Compound; Symmetry; System; experimental value; Theory; Remark; Result
monoclinic C4 Hf2 Nb1 Ti1; C2/m; -0.8% (100) biaxial strain; -; DFT-r2SCAN; -; "longest Hf bond length in the first coordination shell 2.301 Å; lattice strain perpendicular to the (100) planes 0.405 %"
monoclinic ordered Hf0.5Ti0.5O2; Pc; [001] axis strained uniaxially by +0.75%; -; PET-OMat-S (machine-learned potential); -; "strain-induced change in total energy 0.584 meV per atom; σ (uniaxial, tension positive) 2.243 GPa"
trigonal ordered In0.5Ga0.5N; P3m1; -; -; DFT-PBEsol; -; "a 3.357 Å; c lattice constant 5.504 Å; calculated density 6.573 g/cm³; mean nearest-neighbour distance 1.995 Å"
Nb2GeO2; -; sheet; -; DFT-PBEsol; -; DOS within ~0.2 eV of E_F 0.730 states/eV per atom
triclinic BPO4 (boron orthophosphate); P1; -3% biaxial strain parallel to (001), zero out-of-plane strain; -; PET-MAD-S 1.6 (machine-learned potential); -; "strain-induced change in total energy 10.45 meV per atom; direction-averaged in-plane stress σ_ip (positive for tension) -6.007 GPa"
CuIn2PS2; I-4m2; at 3 GPa; -; DFT-PBEsol; -; "a 3.968 Å; c lattice constant 16.35 Å; calculated density 5.009 g/cm³; mean nearest-neighbour distance 2.376 Å; d_min(In–first shell) 2.476 Å; longest In bond length in the first coordination shell 2.485 Å"
trigonal Cr1 Sb2 Zr1; P-3m1; -; -; PW91; not the ground state; average volume per atom 23 Å3/atom
orthorhombic Cs2 La2 O1 Sb2; Imm2; -; -; PBE+D3(BJ); doubtful: it includes the strain energy of another functional's geometry; heat of formation -1.0 eV/atom
cubic ordered GaAs0.75P0.25; P-43m; -; -; WC; -; "Poisson's ratio ν_H in the Hill approximation 0.242; Vickers hardness predicted by an empirical model 6.640 GPa; polycrystalline P-wave velocity 5.124 km/s; shear sound speed (polycrystalline) 2.989 km/s; Debye temperature from elastic wave velocities 349.4 K"
CaC2-type barium dioxide; -; +1.6% biaxial strain parallel to (100), zero out-of-plane strain; unstrained BaO2 (I4/mmm): highest zone-centre phonon = 843 cm⁻¹ (powder, Raman); DFT-PBEsol; without LO-TO splitting; ω_max(Γ) 908 cm-1
monoclinic HfO2; P21/c; +2% biaxial strain in the (001) plane; unstrained HfO2 (P21/c): volume = 11.53 Å³/atom (diffraction); PET-OMat-S (machine-learned potential); -; average volume per atom 12 Å3/atom
monoclinic Cu1 In1 O1; C2/c; -; -; DFT-r2SCAN; -; "a 6.915 Å; b 6.446 Å; c lattice constant 10.07 Å; calculated density 5.941 g/cm³; mean nearest-neighbour distance 2.002 Å; conventional unit-cell parameter β 104.5 °"
hexagonal B5 In1 N6; P-62m; external pressure of 4 GPa; -; r2SCAN+D3(BJ); -; relative volume change -8.006 %
rhombohedral Pb1 Te2 Zn1; R-3m; -; -; DFT-PBEsol; -; average volume per atom 27 Å3/atom
rhombohedral ordered Sn0.25Si0.75; R-3m; -; -; DFT (LDA); without LO-TO splitting; ω_max(Γ) 508 cm-1
hexagonal ordered Ge0.75Si0.25; P-6m2; [0001] axis strained uniaxially by -1.5%; -; GFN1-xTB (tight binding); -; "strain-induced change in total energy 1.946 meV per atom; σ (uniaxial, tension positive) -1.761 GPa"
HgZnSeTe; P3m1; -; -; Stillinger-Weber (force field); -; bulk modulus 53 GPa
orthorhombic B2 Ga1 P3; Cmc21; +1.2% (100) biaxial strain; -; CHGNet 0.3.0 (machine-learned potential); -; "strain-induced change in total energy 1.899 meV per atom; direction-averaged in-plane stress σ_ip (positive for tension) 1.604 GPa"
rhombohedral C2 Ta1 Ti1; R-3m; -; -; DFT (LDA); -; DOS within ~0.2 eV of E_F 0.305 states/eV per atom
trigonal As1 Cd2 Cl1; P3m1; +2.4% (0001) biaxial strain; -; PET-OMAD-S+D3(BJ) (machine-learned potential); doubtful: it relaxed to a cell whose proportions differ from the given one's by over 8%; "strain-induced change in total energy -9.696 meV per atom; direction-averaged in-plane stress σ_ip (positive for tension) -2.582 GPa"
monoclinic Co2 K2 Nb4 O13; C2/m; -; -; DFT-r2SCAN; -; magnetic moment per atom 0.3 μB per atom
rhombohedral Cd1 Mg1 S1 Te1; R3m; +0.5% (11-20) biaxial strain; -; DFT-PBE; -; "a 4.361 Å; c lattice constant 21.67 Å; calculated density 4.155 g/cm³; mean nearest-neighbour distance 2.631 Å; d_min(Te–first shell) 2.790 Å; longest Te bond length in the first coordination shell 2.834 Å"
BiSbS2; P3m1; -; -; PBE+D3(BJ); -; average volume per atom 26 Å3/atom
AgCuHgI4; P222; -; -; MACE-MPA-0 (machine-learned potential); -; average volume per atom 38 Å3/atom
zinc-blende SiGe; F-43m; -1% uniaxial strain along [111]; -; DFT-PBEsol; doubtful: the k-points may have missed a band edge, or a crossing of bands; conduction-band effective mass 0.27 m0
Co5Ge2Si3; P4/mmm; +0.75% biaxial strain in the (001) plane; -; SevenNet-0 (machine-learned potential); -; average volume per atom 12 Å3/atom
monoclinic Cd1 Hg1 Te5 Zn3; Cm; [001] axis strained uniaxially by +3%; -; DFT-PBEsol; -; "longest Hg bond length in the first coordination shell 2.817 Å; mean transverse normal strain -1.111 %"
HfZrRe2Si2; Pm; -; -; DFT-PBE; -; heat of formation -0.8 eV/atom
andalusite (Al2SiO5); -; [001] axis strained uniaxially by +4.5%; unstrained Al2SiO5 (andalusite, Pnnm): band gap = 9.2 eV (300 K, normal-incidence specular reflectance); PW91; -; calculated E_g 4.7 eV
cubic perovskite CaNbO3; -; -; -; PET-OMAD-S (machine-learned potential); -; "polycrystalline P-wave velocity 7.589 km/s; shear sound speed (polycrystalline) 3.619 km/s; Debye temperature from elastic wave velocities 520.2 K"
tetragonal Co1 Fe2 Ni1; P4/mmm; -; -; WC; doubtful: it includes the strain energy of another functional's geometry; heat of formation 0.0 eV/atom
tetragonal Ba1 Fe1 Sn1 Te4; I-4; -; -; DFT-PBE; -; "calculated density 5.093 g/cm³; mean nearest-neighbour distance 2.780 Å; a 8.768 Å; c lattice constant 6.975 Å; mean bond length between the Fe site and its 4 nearest neighbours 2.619 Å"